[r2SCAN+U] Fr2AgNiF6 (I4/mmm): sizes of spin moments (with spin-orbit coupling, Ag) = 0.48 μB, sizes of spin moments (with spin-orbit coupling, Ni) = 1.63 μB, net spin moment (with spin-orbit coupling) = 1.00 μB per formula unit
[DFT-r2SCAN] CrAm6Si2S14 (P3): volume = 21.9 Å³ per atom
[DFT-r2SCAN] Ni4TiS4 (I-42m): states at the Fermi level = 0.69 per eV per atom
[r2SCAN+rVV10] C3H6BrLiN2 (P21/c): electron density of states mass = 4.0 m_e, effective density of conduction states at 300 K = 2e+20 per cm³, distance to the next conduction band = 0.00 eV, hole mass = 3.4 m_e, hole density of states mass = 4.8 m_e, effective density of valence states at 300 K = 2.7e+20 per cm³
[DFT-r2SCAN] V2Os2Al (I4/mmm): plasma frequency = 4.02 eV, rms Fermi velocity = 5.59 ×10⁵ m/s, resistivity times mean free path = 18.7 ×10⁻¹⁶ Ω m², lowest plasma frequency = 2.19 eV, highest plasma frequency = 4.68 eV, resistivity times mean free path along best axis = 14.1 ×10⁻¹⁶ Ω m²
[r2SCAN with spin–orbit coupling] C7H13NO2 (P-1): valence spin splitting = 0.00 meV, valence spin splitting coefficient α = 0.00 eV Å, conduction spin splitting = 0.00 meV, conduction spin splitting coefficient α = 0.00 eV Å
[r2SCAN+rVV10] ordered Ga1.5Al0.5Cl3 (Cmc21): energy of formation = -1.19 eV per atom
[DFT-r2SCAN] TiAu6Al (C2/m): electrons per atom (filled shells, Ti 3d) = 2.9, band centre from the Fermi level (filled shells, Ti 3d) = -2.25 eV, electrons per atom (filled shells, Au 5d) = 9.7, band centre from the Fermi level (filled shells, Au 5d) = -5.11 eV, electrons per atom (filled shells, Al 3p) = 2.6, band centre from the Fermi level (filled shells, Al 3p) = -4.40 eV
[DFT-r2SCAN] Y2HfIr2In3 (Amm2): energy of formation = -0.72 eV per atom
[DFT-r2SCAN] BaLaAg2 (P4/mmm): mean Bader charge (Ba) = 1.11 e, mean Bader charge (La) = 1.35 e, mean Bader charge (Ag) = -1.23 e
[DFT-r2SCAN] KTlH2Cl4 (I422): band centre from the valence band top (filled shells, H 1s) = -5.51 eV, electrons per atom (filled shells, Cl 3p) = 5.5, band centre from the valence band top (filled shells, Cl 3p) = -1.96 eV
[DFT-r2SCAN] Ba3BiTe2O9 (P-3m1): states at the Fermi level per eV per atom of its element (Ba 5d) = 0.008, states at the Fermi level per eV per atom of its element (Bi 6s) = 0.017, states at the Fermi level per eV per atom of its element (Bi 6p) = 0.17, states at the Fermi level per eV per atom of its element (Te 5s) = 0.17, states at the Fermi level per eV per atom of its element (Te 5p) = 0.072, states at the Fermi level per eV per atom of its element (O 2p) = 0.076
[DFT-r2SCAN] MgIn5Sn4 (P4/mmm): energy of formation = 0.09 eV per atom
[DFT-r2SCAN] EuY2TaO7 (Cmcm), europium-151 Mössbauer spectra: isomer shift against EuF3 (Eu) = -0.1 mm/s
[r2SCAN+rVV10] KSr2NpCl8 (Pmmm): net moment = 0.33 μB per atom
[r2SCAN+rVV10] Ta2OTe4Br10 (P-1): elastic constant (C44) = 13.2 GPa, elastic constant (C55) = 6.1 GPa, elastic constant (C66) = 8.7 GPa, elastic constant (C14) = -4.9 GPa, elastic constant (C15) = 4.5 GPa, elastic constant (C16) = -6.5 GPa
[DFT-r2SCAN] Zr3Co2Au3 (P-62m): states at Fermi level with spin-orbit coupling = 0.54 per eV per atom
[DFT-r2SCAN] Sc2Ni2Cu (C2/c): resistivity times mean free path along worst axis = 32.3 ×10⁻¹⁶ Ω m²
[r2SCAN+U] ordered In0.5Ga0.5CrO3 (R3): bulk modulus = 217 GPa
[DFT-r2SCAN] Li2Sr2Ge3 (Cmcm): interband ε2 (3 eV) = 11, interband ε2 (5 eV) = 7.2
[DFT-r2SCAN] ScCuP2 (P4/nmm): colour CIELAB (L*) = 74, colour CIELAB (a*) = 4, colour CIELAB (b*) = 0.00, colour CIELAB (C*) = 4
[r2SCAN with spin–orbit coupling] orthorhombic Bi4Ti3O12 (Aea2): r2SCAN gap with the coupling = 2.69 eV [measured: band gap = 3.33 eV (orthorhombic layered perovskite (Aurivillius), powder, UV-vis diffuse reflectance spectroscopy)]
[r2SCAN+rVV10] K2NaTlAs2 (Ibam): distance to the next valence band = 0.10 eV
[r2SCAN+rVV10] Sr2CaP2 (Ibam): energy of formation = -1.26 eV per atom